DFT results

Calculations on the FeNiB2 (010) surface (Pmn21) (15.6 Å thick) with DFT-LDA (remark: doubtful) yield a DOS within ~0.2 eV of EF of 0.640 states/eV per atom.

Calculations on La substituting for Zr in HfZrO4 (Pc) (1 in 4) with mBJ yield a net magnetic moment of the simulation cell (spin only) of 1 μ_B and a highest spin moment of any atom of 0.695 μ_B.

With DFT-LDA, we obtain for the (001) surface of MgZnO2 (I41/amd) (4.3 Å film) an E_vac − E_CBM of 3.94 eV.

Calculations on selenium incorporated on the phosphorus sublattice (site 3 of 5) in In5GaP5Sb (P3m1) (5% Se-doped) with optB88-vdW yield a calculated E_LUMO − E_HOMO of 0.000 eV.

Calculations on a neutral gold vacancy in TlAuP2 (R3m) (28-atom simulation cell) with DFT (PBEsol) yield an average displacement of first-nearest-neighbor atoms away from the defect site of -0.714 Å and a largest host-atom relaxation distance of 2.286 Å.

Calculations on the Zr3Ga2 (100) surface (P4/mbm) (3.6 Å thick) with PET-OMAD-S (machine-learned potential) yield a γ_surf of 2.13 J/m2.

With DFT (PBEsol), we obtain for the BiSeI (010) surface (Pnma) (8.5 Å thick) an E_vac − E_CBM of 4.16 eV. As measured, BiSeI (Pnma) has an electron affinity of 4.1 eV (film, UPS ionisation energy minus the measured optical gap).

Calculations on a neutral Hf vacancy in Hf2Si (I4/mcm) (24-atom cell, Si-rich) with MACE-MPA-0 (machine-learned potential) yield a defect formation enthalpy ΔHf of 2.54 eV.

Calculations on the (11-20) surface of CuBi (P63/mmc) (8.7 Å film) with DFT (PBEsol) yield a workfunction of 4.26 eV.

With MACE-MPA-0 (machine-learned potential), we obtain for a neutral zinc vacancy (site 3 of 4) in ordered Cd0.2Zn0.8O (Cm) (30-site supercell, all Δμ = 0 relative to the elemental phases) a defect formation enthalpy ΔHf of 5.16 eV.

Calculations on the Cs2HgO2 (110) surface (I4/mmm) (9.6 Å thick) with HSE06@PBE yield a calculated Eg (direct) of 3.563 eV.

Calculations on a neutral Si vacancy (site 1 of 5) in Ge7Si5 (Cm) (36-atom cell) with DFT (PBEsol) yield an average displacement of first-nearest-neighbor atoms away from the defect site of -0.307 Å and a largest host-atom relaxation distance of 0.478 Å.

Calculations on HgMnO3 (Pm-3m) with r2SCAN meta-GGA yield a magnetization M of 0.61 μ_B/atom.

With DFT (PBEsol), we obtain for aluminum incorporated on the silicon sublattice (next to 1 Pd, 5 Pt and 2 Si) in Pt3PdGeSi3 (Pm) (sublattice concentration 1/12) a DOS within ~0.4 eV of EF of 0.245 states/eV per atom.

Calculations on the InSc2BN4 (010) surface (Cm) (3.4 Å thick) with DFT (PBEsol) (remark: doubtful: the cells may differ in a second way, such as a distortion that only some of them made, so their differences needn't come from the stated change) yield an E_vac − E_VBM of 4.98 eV.

With RPBE, we obtain for the CdCoF4 (010) surface (Cmmm) (13.9 Å thick) a γ_surf of 0.40 J/m2.

Calculations on HfZr5Au2Ag (Fmm2) with SevenNet-0 (machine-learned potential) yield an isotropic shear modulus μ (Hill approximation) of 21.47 GPa, a modulus of elasticity (Hill average) of 60.58 GPa, a Poisson's ratio (Hill) of 0.411, a speed of sound (longitudinal, polycrystalline) of 3.788 km/s, a vt (polycrystal) of 1.473 km/s and an elastic Debye temperature θD of 179.7 K.

With DFT (PBEsol), we obtain for a (100) film of Na2Au3 (about 7 Å thick, with Pd for the outermost Au) a workfunction of 3.88 eV.

With DFT (PBE), we obtain for a neutral Li interstitial in w-BN (P63mc) (under +1.5% of biaxial strain in the (0001) plane, 36-atom cell, B-rich) (remark: doubtful: it includes the strain energy of another functional's geometry) a defect formation enthalpy ΔHf of 7.73 eV.

Calculations on a neutral Si vacancy in Pd2Si (Pnma) (24-atom cell) with DFT (PBE) yield a DOS within ~0.4 eV of EF of 0.292 states/eV per atom.

Calculations on Y3Ni2PdAl3 (P-6) with DFT (PBEsol) yield a formation energy of -0.71 eV/atom.

Calculations on a neutral indium vacancy in ordered ScIn0.5Al0.5O3 (R3) (40-atom simulation cell) with r2SCAN+D3(BJ)-ATM yield a calculated maximum bandgap in the neighbourhood of the Fermi energy of 3.730 eV and a calculated E_LUMO − E_HOMO of 0.803 eV.

Calculations on the CoNi2Al3 (010) surface (P21/m) (6.0 Å thick) with DFT-LDA (remark: doubtful: it includes the strain energy of another functional's geometry) yield a γ_surf of 2.12 J/m2.

Calculations on the La2YLuO6 (11-20) surface (P3m1) (5.7 Å thick) with DFT (PBE) (remark: doubtful: the cell's symmetry or starting geometry may have kept it from a lower structure) yield an E_vac − E_CBM of 1.47 eV.